Calculated properties

PET-OMat-S (machine-learned potential) run on In5N3As2 [C2] finished: frequency of the lowest Γ-point optical mode (negative values denote imaginary frequencies) = 70.48 cm-1
r²SCANh run on HgCd3Se2Te2 [R3m], -3% biaxial strain in the (10-10) plane finished: calculated electronic band gap = 0.65 eV
PBEsol run on In8Al intermetallic [I4/mmm, No. 139] finished: length of lattice vector a = 10.11 Å, cell parameter along the c axis = 4.342 Å, theoretical density = 7.080 g/cc, nearest-neighbor distance averaged over all atoms = 3.184 Å
HSE06 run on La4PtO8 (lanthanum platinum oxide) [Cmmm, No. 65] (remark: doubtful) finished: directionally averaged hole effective mass (harmonic mean) = 4.827 m0
OFR2 run on HfNb5WN7 [I4mm] finished: electronic density of states near the Fermi level (within about 0.4 eV) = 0.382 states/eV per atom
HSE06 run on InSbSe [Cm] finished: calculated smallest valence-to-conduction band gap at the same k-point = 1.940 eV
HSE06 run on Pb3SnS2Se2 [Pmm2, No. 25], +1.5% uniaxial strain along [100], other dimensions held finished: calculated electronic band gap = 0.44 eV
PBEsol run on Ba6Se4S [C2/m], -1% biaxial strain in the (100) plane finished: volume = 37.2 A^3/atom
HSE06 run on Cs2US4 (cesium uranium sulfide) [I4/mmm, No. 139] finished: calculated electronic band gap = 1.52 eV
MS-B86bl run on NdIrAs (neodymium iridium arsenide) [I4_1md, No. 109], on the lattice of NdIrP finished: calculated electronic band gap = 0.00 eV
PBEsol run on GaAl4N2As3 [I-4m2, No. 119] finished: CBM effective mass = 0.15 m0
HSE06 run on TiCo6Si5 (titanium cobalt silicide) [Cmmm, No. 65], at 6 GPa finished: magnetization M = 0.50 μB/atom
LDA run on TaMnPd6 intermetallic [P4/mmm, No. 123], at 10 GPa finished: magnetization M = 0.56 μB/atom
PBEsol run on inverse Heusler Fe2CoSi [F-43m, No. 216] finished: length of lattice vector a = 5.532 Å, theoretical density = 7.795 g/cc, nearest-neighbor distance averaged over all atoms = 2.396 Å, shortest Co nearest-neighbour distance = 2.396 Å, distance from Co to its farthest first-shell neighbor = 2.396 Å [observed: a = 5.64 Å (polycrystal, 295 K, powder X-ray diffraction)]
PBEsol run on WCu6Ti5 intermetallic [Cmmm, No. 65] finished: electronic density of states near the Fermi level (within about 0.4 eV) = 0.988 states/eV per atom
r2SCAN run on Cr3WTi2C6 (chromium tungsten titanium carbide) [C2/m, No. 12], -3% uniaxial strain along [010] finished: length of lattice vector a = 5.306 Å, lattice parameter b = 8.846 Å, cell parameter along the c axis = 5.144 Å, theoretical density = 7.427 g/cc, nearest-neighbor distance averaged over all atoms = 2.090 Å, shortest Cr nearest-neighbour distance = 2.075 Å
LDA run on Sr2Cr2O5 (strontium chromium oxide) [Pmmm, No. 47] finished: electronic density of states near the Fermi level (within about 0.2 eV) = 0.651 states/eV per atom, spin polarization near the Fermi level = 76.14 %, largest on-site spin moment = 2.199 μ_B
MACE-MPA-0 (machine-learned potential) run on La2Rh4CoBi3 intermetallic [P-4m2, No. 115] (remark: without LO-TO splitting) finished: highest-frequency Γ mode without LO–TO splitting = 173 cm-1
HSE06+D3(BJ) run on C8H8OS2 [P-1], +0.5% biaxial strain in the (001) plane finished: volume = 10.4 A^3/atom [observed: unstrained C8H8OS2 (P-1): volume = 10.56 Å³/atom (123 K, diffraction)]
HSE06 run on Rh2ZnPdBi8 [I4/mmm] finished: formation energy = -0.23 eV per atom
vdW-DF-cx run on K2MgCl2Br2 [I4/mmm, No. 139] finished: CBM effective mass = 0.38 m0
r²SCAN+rVV10 run on rhombohedral chromium trichloride finished: theoretical density = 2.996 g/cc, nearest-neighbor distance averaged over all atoms = 2.343 Å, length of lattice vector a = 5.951 Å, cell parameter along the c axis = 17.17 Å, average Cr-site bond length (6 nearest neighbors) = 2.344 Å [observed: a = 5.942, c = 17.333 Å (rhombohedral, single crystal, hexagonal axes, below 240 K transition, X-ray diffraction); CrCl3 (phase not stated): density = 2.95 g/cm³ (X-ray)]
r²SCAN+rVV10 run on PbHgSe2 (lead mercury selenide) [Amm2, No. 38] finished: calculated electronic band gap = 0.00 eV
PBEsol+DMFT run on Ti4GaAlN2 (titanium gallium aluminum nitride) [P-6m2, No. 187] finished: largest persistent d-electron local moment in the paramagnet = 0.077 μ_B, largest unscreened (instantaneous) d-shell local moment = 1.554 μ_B, effective mass enhancement = 1.165